Task: estimate the HSE06 result for Mg3N2 (C2/m).
Answer: computed bandgap energy 1.77 eV
When Mg3N2 (Ia-3) is measured, the band gap is 2.8 eV.

Q: What does HSE06 give for Ir2Te3 (Pbcn)?
A: The computed bandgap energy is 0.00 eV.